Calculated properties

rMS-RPBEl predicts that BaSbAs (Amm2) (at 1.5 GPa) (remark: doubtful) has an electronic density of states near the Fermi level (within about 0.2 eV) of 0.282 states/eV per atom. HSE gives ordered Sn0.5Ge0.5N (P63/mmc, hexagonal) an atomic volume of 13.4 Å3/atom. PET-OMat-S (machine-learned potential) predicts that GaNa4Br5 (I4/m, tetragonal) has a modulus of rigidity (Hill average) of 10.27 GPa, an E_VRH of 26.12 GPa, an isotropic Poisson ratio (VRH) of 0.271, a polycrystalline longitudinal sound velocity of 3.165 km s⁻¹, a polycrystalline transverse sound velocity of 1.774 km s⁻¹ and a Debye temperature from elastic wave velocities of 192.3 K. r²SCAN predicts that ordered W1.5Mo1.5Al (R32, rhombohedral) has an electronic density of states near the Fermi level (within about 0.2 eV) of 0.426 states/eV per atom. r²SCAN+SOC gives YLa2Al (I-4m2, tetragonal) a Fermi velocity averaged over the Fermi surface of 2.761 10⁵ m/s. M11-L predicts that AlZr2 (I4/mcm, tetragonal) (+4.5% strain applied along the [100] axis) has an electronic density of states near the Fermi level (within about 0.2 eV) of 1.086 states/eV per atom. SevenNet-0 (machine-learned potential) predicts that MgCu2SnSe4 (I-4) has an elastic tensor component C44 of 18.90 GPa, an isotropic Poisson ratio (VRH) of 0.376, a polycrystalline longitudinal sound velocity of 3.688 km s⁻¹, a polycrystalline transverse sound velocity of 1.645 km s⁻¹ and a Debye temperature from elastic wave velocities of 189.6 K. HSE predicts that ordered Ga0.5Al0.5N (R3m, rhombohedral) (+3.6% biaxial strain parallel to (0001), zero out-of-plane strain) has a theoretical minimum direct band gap of 3.379 eV. HSE predicts that BaZrS3 (Cmmm) has a theoretical minimum direct band gap of 1.425 eV. Measurements on BaZrS3 (distorted perovskite, Pnma) find a band gap of 1.81 eV (ceramic, 300 K, photoluminescence). r²SCAN gives V2CuCS2 (P3m1) an atomic volume of 12.7 Å3/atom. HSE predicts that ZnZr3 (Pmmn) (on the lattice of MgZr3) has an electronic density of states near the Fermi level (within about 0.2 eV) of 0.711 states/eV per atom. r²SCAN gives ordered SnS1.5Se0.5 (Imm2, orthorhombic) a cell length a of 7.427 angstrom, a unit-cell parameter b of 7.527 angstrom, a lattice parameter c of 10.55 angstrom, a ρ of 4.648 g cm⁻³ and an average nearest-neighbor distance ⟨d_NN⟩ of 2.601 angstrom.